With PBE+D3(BJ), we obtain for 2H-NbS<sub>2</sub> (pressurized to 6 GPa) a volume per atom of 17.2 Å3/atom.
With DFT (PBEsol), we obtain for TaZrCN [R3m] a volume per atom of 11.5 Å3/atom.
As measured, unstrained Tl2Ba2CuO6 (Cmce) has a volume of 15.87 Å³/atom (diffraction). With DFT-LDA, we obtain for Tl2Ba2CuO6 [I4/mmm] (+1.5% biaxial strain in the (100) plane) a volume per atom of 15.4 Å3/atom.
With PET-OMat-S (machine-learned potential), we obtain for FeB-type TiSi [Pnma] (-0.8% uniaxial strain along [010]) a volume per atom of 14.9 Å3/atom.
Calculations on Ga<sub>6</sub>AlAs<sub>6</sub>Sb [Cm] ((001) plane strained biaxially by -0.8%) with PET-OMat-S (machine-learned potential) yield a volume per atom of 24.4 Å3/atom.
With DFT (PBEsol), we obtain for ordered PbS<sub>0.2</sub>Te<sub>0.8</sub> [C2/m] a volume per atom of 31.6 Å3/atom.
Calculations on Ga<sub>2</sub>AlSb<sub>3</sub> [Imm2] (pressurized to 6 GPa) with DFT (PBE) yield a volume per atom of 27.2 Å3/atom.
When unstrained GdScO3 (Pnma) is measured, the volume is 12.47 Å³/atom (diffraction). With MACE-MPA-0+D3(BJ) (machine-learned potential), we obtain for GdScO3 [Pnma] (+1% biaxial strain in the (001) plane) a volume per atom of 12.6 Å3/atom.
With PBE+U, we obtain for Li<sub>2</sub>ZnOSe [P4/mmm] (+2.4% uniaxial deformation along [100]) a volume per atom of 13.1 Å3/atom.
Calculations on Th<sub>2</sub>In [I4/mcm] with r2SCAN meta-GGA yield a volume per atom of 30.8 Å3/atom.
Experiment gives LiF (Fm-3m) a volume of 8.17 Å³/atom (diffraction). Calculations on LiF with r2SCAN+rVV10 yield a volume per atom of 7.8 Å3/atom.
Calculations on Pb2SnO4 [P42/mbc] with DFT (PBE) yield a volume per atom of 18.4 Å3/atom.
Calculations on Zr<sub>4</sub>AlN<sub>3</sub> [P6<sub>3</sub>/mmc] with PET-OMat-S (machine-learned potential) yield a volume per atom of 14.3 Å3/atom.
In experiments on GeO2 (P42/mnm) at ambient pressure, the volume is 9.26 Å³/atom (diffraction). With MACE-MPA-0 (machine-learned potential), we obtain for rutile GeO2 [P42/mnm] (at 3 GPa) a volume per atom of 9.6 Å3/atom.
Calculations on Au<sub>3</sub>Cu<sub>2</sub>Ag<sub>3</sub> [P-4m2] ((001) plane strained biaxially by -3%) with EAM (force field) yield a volume per atom of 15.5 Å3/atom.
Calculations on PdNi3 [R-3m] with DFT (PBEsol) yield a volume per atom of 11.6 Å3/atom.
Calculations on WTiAl<sub>10</sub> [P312] with PET-OMat-S (machine-learned potential) yield a volume per atom of 15.8 Å3/atom.
Calculations on ordered Cs<sub>0.5</sub>Rb<sub>0.5</sub>Os<sub>2</sub>O<sub>6</sub> [I-4m2] with r2SCAN meta-GGA yield a volume per atom of 14.4 Å3/atom.
Measurements on Ni (Fm-3m) find a volume of 10.94 Å³/atom (diffraction). Calculations on body-centered cubic Ni with EAM (force field) yield a volume per atom of 10.7 Å3/atom.
With DFT (PBEsol), we obtain for RuCoNiSi<sub>6</sub> [P3m1] ((0001) plane strained biaxially by +1%) a volume per atom of 13.5 Å3/atom.
As measured, HfO2 (Fm-3m) has a volume of 11.15 Å³/atom (diffraction). Calculations on cubic HfO2 [Fm-3m] with r2SCAN meta-GGA yield a volume per atom of 10.6 Å3/atom.
Calculations on ordered LiTa<sub>0.5</sub>Nb<sub>0.5</sub>O<sub>3</sub> [R-3] with DFT-LDA yield a volume per atom of 10.3 Å3/atom.
Calculations on CdPbS<sub>2</sub> [P-4m2] with DFT-LDA yield a volume per atom of 28.5 Å3/atom.
With GFN1-xTB (tight binding), we obtain for TiVN<sub>2</sub> [Pmm2] ((010) plane strained biaxially by +2%) a volume per atom of 9.0 Å3/atom.